Simulation summary

GGA-PBEsol run on RhNiAl2 [P4/mmm], (110) surface, 6.2 Å film finished: N(E) within ~0.2 eV of EF = 0.481 states/eV per atom
r²SCAN run on ordered WSe1.5S0.5 [No. 8], sheet, 1 layer finished: ionization potential (IP) = 5.44 eV
PET-OMAD-S (machine-learned potential) run on fcc Pd, Ag_Pd, 1 in 27 finished: substitutional energy = 0.05 eV
r²SCAN run on W2Mo5 intermetallic, (001) film, about 10 Å thick ({411} on the underlying cubic axes), with Nb for the outermost Mo finished: E_vac − EF = 3.36 eV
GGA-PBE run on ordered Sb2S0.5Se2.5, neutral S_Se (site 1 of 3) in a sheet, 20-atom cell finished: electron affinity χ = 4.99 eV
GGA-PBEsol run on LaSi2TaO8 [No. 119] (remark: doubtful) finished: electron band mass = 2.15 m₀
LDA run on ScAlN2 [P-6m2], (11-20) surface, 5.2 Å film finished: ionization potential (IP) = 3.87 eV
GGA-PBE run on Cr3Si [Pm-3n], Nb substituting for Cr, 4.17% Nb finished: N(E) within ~0.4 eV of EF = 0.665 states/eV per atom
GGA-PBE run on Hf2Ta3C5 (hafnium tantalum carbide) [No. 12], neutral V_Ta (site 2 of 2), 30-atom cell, from the pure elements (remark: doubtful: it includes the strain energy of another functional's geometry) finished: energy of formation = 5.31 eV
r²SCAN run on PbSnTe2 (lead tin telluride) [No. 123], (110) face, 12.7 Å film finished: ionization potential (IP) = 4.32 eV
GGA-PBE run on Y4ClF3, sheet (remark: doubtful) finished: N(E) within ~0.4 eV of EF = 0.804 states/eV per atom
rev-vdW-DF2 run on wurtzite SiGe [P63mc], (11-20) surface, 5.9 Å film, hydrogen-capped finished: ionization potential (IP) = 5.26 eV
r²SCAN run on ordered Ge0.75Si0.25 [No. 156], Al_Ge (site 6 of 9), 1 in 27 finished: lattice parameter a = 3.951 angstrom, lattice constant c = 19.63 angstrom, mean dopant-site bond length (CN = 4) = 2.450 angstrom, atomic volume change ΔΩ/Ω0 = 0.409 %
r2SCAN+D3(BJ) run on ordered GaTe0.5Se0.5 [No. 186], neutral V_Se, 32-atom cell finished: mean radial displacement of the defect's first coordination shell (positive outward) = -0.088 angstrom, maximum host-atom displacement = 0.530 angstrom
GGA-PBEsol run on ordered Hf0.5Ti0.5O2 [No. 4], neutral O_i, 24-atom cell, from the pure elements finished: energy of formation = 1.71 eV
LDA run on ordered GeS0.5Se0.5 [No. 26], sheet, 4 layers finished: calculated minimum direct band gap = 0.908 eV [experimental value: bulk GeS0.5Se0.5 (alloy, Pnma): smallest direct gap 1.38 eV (polarised absorption and photoreflectance)]